{"formula": "orthorhombic barium chromate(VI)", "sg": "Cmcm, No. 63", "case": "(001) surface, 11.9 Å slab", "xc": "optB88-vdW", "computed band gap [eV]": 2.64, "experimental value": "bulk BaCrO4 (Pnma): band gap = 2.63 eV (powder, UV-visible diffuse reflectance)"}
{"formula": "SrHfV2O8", "sg": "C2/m", "case": "S substituting for O (site 2 of 3), 1 in 32", "xc": "PBEsol", "substitution energy [eV]": 2.36}
{"formula": "orthorhombic ordered Mg0.25Cd0.5Zn0.25Te", "sg": "Pmm2, No. 25", "case": "Na-for-Mg substitution (Na(Mg)), on 1 of 4 sublattice sites", "xc": "PET-MAD-S 1.6 (machine-learned potential)", "substitution energy [eV]": 0.81}
{"formula": "monoclinic CsAsH2", "sg": "Cm, No. 8", "xc": "LDA", "electron effective mass [m_e]": 0.38}
{"formula": "monoclinic AsSb4P", "sg": "Cm, No. 8", "xc": "r2SCAN-L", "remark": "doubtful: it includes the strain energy of another functional's geometry", "energy of mixing from AsP5 and AsSb5 in the Cm structure [meV/atom]": 20.76}
{"formula": "orthorhombic Ca2YAu3(010) surface", "sg": "Cmmm, No. 65", "case": "22.8 Å slab", "xc": "HSE06", "remark": "doubtful: it includes the strain energy of another functional's geometry", "surface energy [J/m2]": 0.63}
{"formula": "trigonal Mn2Rh3Ge", "sg": "P-3m1, No. 164", "xc": "PBEsol", "density of states within about 0.4 eV of the Fermi level [states/eV per atom]": 0.418, "spin polarisation near the Fermi level [%]": 37.78, "largest spin moment on one atom [μB]": 3.655}
{"formula": "TiWN2", "sg": "P3m1", "case": "neutral Ti-on-W antisite (site 1 of 2), 32-atom cell, from the pure elements", "xc": "PBEsol", "formation energy [eV]": -2.22}
{"formula": "monoclinic Y6SiTe3S2(010) surface", "sg": "C2/m, No. 12", "case": "12.2 Å slab", "xc": "PET-OMat-S (machine-learned potential)", "surface energy [J/m2]": 0.68}
{"formula": "orthorhombic Pt2PdB(100) surface", "sg": "Cmcm, No. 63", "case": "6.7 Å slab", "xc": "HSE12s", "computed band gap [eV]": 0.00}
{"formula": "Mn2AlSi", "case": "(100)-oriented slab, ~8 Å thick, indexed on the ordered crystal's axes", "xc": "r2SCAN", "work function [eV]": 4.53}
{"formula": "InAu2Sb", "sg": "Pm", "case": "Zn substituting for In, 1 in 8", "xc": "r2SCAN", "substitution energy [eV]": 0.40}
{"formula": "tetragonal Sc2Au3Ag(110) surface", "sg": "P4mm, No. 99", "case": "5.0 Å slab", "xc": "PET-OMAD-S (machine-learned potential)", "surface energy [J/m2]": 1.15}
{"formula": "monoclinic ordered ZrSe0.75Te1.25", "sg": "Pm, No. 6", "case": "2D sheet, number of layers: 1", "xc": "r2SCAN+D3(BJ)", "formation energy [eV/atom]": -1.15}
{"formula": "orthorhombic IrRh", "sg": "Pmmn, No. 59", "case": "neutral Ir-site vacancy (V(Ir)), 32-atom supercell, Ir-rich conditions", "xc": "MACE-MPA-0 (machine-learned potential)", "formation energy [eV]": 2.01}
{"formula": "orthorhombic Sr2CaWN4", "sg": "Pmn21, No. 31", "xc": "TASK", "computed widest gap near the Fermi level [eV]": 3.503, "computed gap between filled and empty levels [eV]": 3.503}